Simulation summary

titanium disulfide (Cmce, orthorhombic), temperature: 600, bands: hse06 | Boltzmann transport at a constant relaxation time (r2SCAN's bands fitted to HSE06's, with spin-orbit coupling) | S (undoped, T = 600 K): 169 μV/K
Fe2Pt2O7 (P-1, triclinic) | r2SCAN+U | calculated electronic band gap: 1.1 eV
V3B2 (P4/mbm) | r2SCAN, harmonic | highest phonon frequency calculated with r2SCAN: 772 1/cm | lowest r2SCAN phonon frequency at zone-boundary points q = G/2 (negative if imaginary): 160 1/cm | ratio of the upper to the lower edge of the first phononic band gap (r2SCAN, 1 if gapless): 1.39
AgTe7 (C2, monoclinic), (20-1) surface plane | r2SCAN+rVV10 | surface energy γ: 0.2 J m-2
HfNbV4 (F-43m, cubic) | r²SCAN | ρ_calc: 8.43 g/cc | E_coh per atom: 5.24 eV atom⁻¹ | density of states at the Fermi level: 1.456 per eV per atom
Sr21La6O26 (I4/mmm) | r²SCAN | volume: 18 Å³/atom
Sr2Fe3Al9 (Cmcm) | r²SCAN | net magnetic moment μ: 0.0 Bohr magnetons per atom
ZrPd2Be3 (P6/mmm, hexagonal), (21-30) surface plane | r2SCAN+rVV10 | surface energy γ: 2.3 J m-2
Ge3SiTe6 (R3), temperature: 600, bands: hse06, carriers: electrons, doping: 19 | AMSET without the carriers' screening of phonons (r2SCAN's bands fitted to HSE06's, with spin-orbit coupling) | ratio of POP to total scattering rate for electrons in the pristine crystal at T = 600 K: 80 % | electron POP scattering rate at 600 K (undoped crystal): 36.2 per ps | AMSET thermopower at n = 10¹⁹ cm⁻³ and T = 600 K: -432 μV/K
Y3Ni2B2N3 (I4/mmm, tetragonal) | r²SCAN | ρ_calc: 6.18 g/cc | ΔE vs. competing phases: -4 meV/atom | E_coh per atom: 6.21 eV atom⁻¹ | density of states at the Fermi level: 0.26 per eV per atom
ordered Mg0.5Cd0.5SiAs2 (I-4, tetragonal) | r2SCAN, at 300 K with vibrations | r2SCAN volume at 300 K including vibrational effects: 23.82 Å³/atom
Sc4N3 (R-3m, rhombohedral) | phonons alone in r2SCAN, at 300 K | r2SCAN electron mean free path at 300 K, including any spin-orbit correction: 12.0 nm | intrinsic (phonon-limited) resistivity ρ_e-ph at T = 300 K (r²SCAN plus SOC correction, if any): 23.16 μΩ cm
TlCuS (P4/nmm, tetragonal), temperature: 900, bands: hse06, carriers: electrons, doping: 19 | perturbation theory (r2SCAN) | optical dielectric constant (AMSET input): 12.7
ScPb6As7 (R-3, rhombohedral) | revTPSS | net magnetic moment μ: 0.0 Bohr magnetons per atom
AuSi2P3 (Cc), temperature: 600, bands: hse06, carriers: electrons, doping: 19 | phonons at Γ and the response to a field (r2SCAN+rVV10) | static dielectric constant ε_s (AMSET input): 17.3 | effective polar optical phonon energy ħω_po: 48 meV
Li5US5 (C2/m, monoclinic) | r²SCAN | site magnetic moment (max.): 1.17 Bohr magnetons | magnetization: 0.00 T | energy by which FM order is favored over the best competing order: -7 meV per magnetic atom
Si2TeS3 (P21) | r2SCAN+rVV10 | lattice contribution to the thermal conductivity along a at 300 K (Boltzmann transport, r2SCAN functional): 0.91 W/m·K | κ_ph(300 K) parallel to b from the Peierls–Boltzmann equation at the r²SCAN level: 2.27 W/m·K | κ_L along c at 300 K (r2SCAN-BTE): 3.44 W/m·K | phonon mean-free-path at a normalised accumulated thermal conductivity of 0.5 at 300 K (Peierls–Boltzmann equation, r²SCAN): 27.8 nm | mean κ_lat at 300 K with no phonon–isotope scattering (r2SCAN phonon BTE): 2.17 W/m·K | proportion of heat-carrying phonon scattering due to four-phonon interactions in an r2SCAN BTE calculation at 300 K: 12.9 %
SrCaPt2Cd (Pnma) | r²SCAN | r2SCAN resistivity of a square wire of width 8 nm at 300 K: 49.6 μΩ cm
LiInP (P63/mmc, hexagonal), (0001) surface plane | r²SCAN | ionization potential (IP): 3.3 eV
NbWTc2 (Fm-3m, cubic) | r²SCAN | calculated electronic band gap: 0.0 eV
Hf4Zr6Rh9AuPb2Bi8 (P-4, tetragonal), temperature: 900, bands: hse06, carriers: electrons, doping: 19 | AMSET without the carriers' screening of phonons (r2SCAN's bands fitted to HSE06's, with spin-orbit coupling) | AMSET thermopower at n = 10¹⁹ cm⁻³ and T = 900 K: -561 μV/K | AMSET-calculated power factor (PF) at 900 K, maximised over electron concentration: 37.8 μW/(cm K²) | maximum n-type power factor along the best axis at 900 K (AMSET): 69.0 μW/(cm K²) | n-type power factor anisotropy at 900 K (AMSET, best-axis peak over worst-axis value at the same doping): 2.9 | peak n-type ZT at 900 K with an assumed lattice thermal conductivity: 1.76
FeAsSe (P21/c, monoclinic), (001) surface plane, without spin polarization | r2SCAN+rVV10 | surface energy γ: 1.3 J m-2
ScAlO3 (Pnma) | r²SCAN | ΔH_f: -3.6 eV atom⁻¹
Ni4Nb2O9 (P-3c1, trigonal) | r2SCAN+U | ρ_calc: 5.91 g/cc | ΔE vs. competing phases: 22 meV/atom
MgPd4Al3 (I4/mmm, tetragonal), (101) surface plane | r²SCAN | surface energy γ: 1.5 J m-2
ordered Mg0.5Hg0.5S (P-4m2, tetragonal) | r²SCAN | ρ_calc: 4.95 g/cc | ΔE vs. competing phases: 37 meV/atom | E_coh per atom: 2.94 eV atom⁻¹
ordered Hf0.5Ti0.5B2 (Immm, orthorhombic) | r²SCAN | volume: 9 Å³/atom
rhenium monocarbide (Pm-3m, cubic) | r²SCAN | volume: 12 Å³/atom
NaCl-type thulium nitride | r2SCAN+rVV10 | volume: 14 Å³/atom; vs experimental value: volume 13.90 Å³/atom (diffraction)
Zr5AlSi2N (Cmcm, orthorhombic) | r²SCAN | net magnetic moment μ: 0.0 Bohr magnetons per atom
Fe5AlS8 (F-43m, cubic) | GGA-PBEsol | bulk elastic modulus: 148 GPa
Ag4WO5 (I-4), temperature: 600, bands: hse06, carriers: holes, doping: 19 | strained cells' levels (r2SCAN, without spin-orbit coupling) | valence-band deformation potential: 3.0 eV